compound, symmetry, system, method, remark, result, expt.
3R-TaS2, R3m, at 1 GPa, r2SCAN+D3(BJ), -, softest optical mode frequency at q = 0 (negative if unstable) 235.7 cm-1, -
In3GaSe3S, P3m1, "+2% biaxial strain in the (0001) plane, other dimensions held", PBE+D3(BJ), -, E_strain 5.519 meV atom⁻¹; average of the two in-plane principal stresses (tension taken as positive) 1.704 GPa, -
Sr2HfTaO6, "P4/mmm, no. 123", -, PW91, -, density of states within about 0.2 eV of the Fermi energy 0.207 states/eV per atom, -
LuGa2AlO6, "R3, no. 146", -, optB88-vdW, -, electron band mass 0.31 m₀, -
HfW2S3Se3, -, "sheet, +0.5% biaxial strain in its plane", DFT (PBEsol), doubtful, electron affinity χ 5.4 eV, -
WC-type CrC, P-6m2, -, DFT (PBEsol), -, volumetric mass density 6.604 g/cm3; mean nearest-neighbour (NN) spacing 2.018 Å; lattice constant a 2.672 Å; length of lattice vector c 2.603 Å; mean distance between the chromium site and the 6 closest atoms 2.018 Å, -
K2TaBiO6, "Fm-3m, no. 225", -, DFT (PBEsol), -, average volume per atom 14 Å³/atom, -
ZnSiO3, "R3m, no. 160", -, SevenNet-l3i5+D3(BJ) (machine-learned potential), -, bulk modulus B 80 GPa, ZnSiO3 (clinopyroxene P21/c): bulk modulus = 68 GPa (high-pressure phase)
MoO3, "Cmcm, no. 63", -, rev-vdW-DF2, -, lattice constant a 3.768 Å; lattice parameter b 14.42 Å; length of lattice vector c 3.747 Å; volumetric mass density 4.697 g/cm3; mean nearest-neighbour (NN) spacing 1.802 Å; smallest first-neighbour distance of molybdenum 1.679 Å, "MoO3 (rhombic, Pnma): density = 4.7 g/cm³"
wurtzite MgO, -, at 6 gigapascals, PW91, -, harmonic average of the effective mass of holes over crystal directions 0.874 m₀, -
ordered BeI1.25Br0.75, "P1, no. 1", at 1 gigapascals, r2SCAN+D3(BJ), -, longest center-to-vertex distance in the Be coordination polyhedron 2.410 Å; volume change -8.110 %, -
Na2ZnNbO4, P-6m2, -, PW91, -, average volume per atom 14 Å³/atom, -
CuNiSeTe, R3m, at 12 GPa, DFT (r2SCAN), -, calculated bandgap 0.0 eV, -
ordered Mg0.8Zn0.2O, "C2/m, no. 12", -, DFT (PBEsol), -, average volume per atom 10 Å³/atom, -
rock-salt NbC, "Fm-3m, no. 225", -, optB86b-vdW, -, DOS at the Fermi level 0.373 states/eV per atom; average Fermi velocity 8.021 10⁵ m/s, -
InGaPAs, "R3m, no. 160", -, MACE-MPA-0 (machine-learned potential), -, average volume per atom 25 Å³/atom, -
FePt2Au, "P4/mmm, no. 123", constrained to the FePt2Ni lattice, DFT (PBEsol), doubtful, density of states within about 0.2 eV of the Fermi energy 0.962 states/eV per atom, -
Li2FeO3, "C2/m, no. 12", -, LDA+U, -, net spin moment 0.7 Bohr magnetons per atom, -
CdP2, I4122, -, DFT (PBEsol), -, ΔH_f -0.1 eV per atom, -
ZrMoMn2Ru4, "R-3m, no. 166", -, DFT (r2SCAN), -, density of states within about 0.2 eV of the Fermi energy 0.623 states/eV per atom; spin polarization near E_F 67.38 %; largest atomic spin magnetic moment 3.740 μ_B, -
MnAgAl2, "P4/mmm, no. 123", constrained to the MnNiAl2 lattice, PW91, -, net spin moment 0.3 Bohr magnetons per atom, -
Cd5S4Te, R3m, -, DFT (PBEsol), -, ΔH_f -0.5 eV per atom, -
Hg6ZnSeTe6, "R3m, no. 160", -, Stillinger-Weber (force field), without LO-TO splitting, highest optical phonon frequency at Γ 277 cm-1, -
wurtzite BP, -, +0.5% isotropic strain within the (0001) plane, SCAN, without LO-TO splitting, highest optical phonon frequency at Γ 811 cm-1, "unstrained BP (zinc blende, F-43m): highest zone-centre phonon = 794 cm⁻¹ (300 K, Raman scattering)"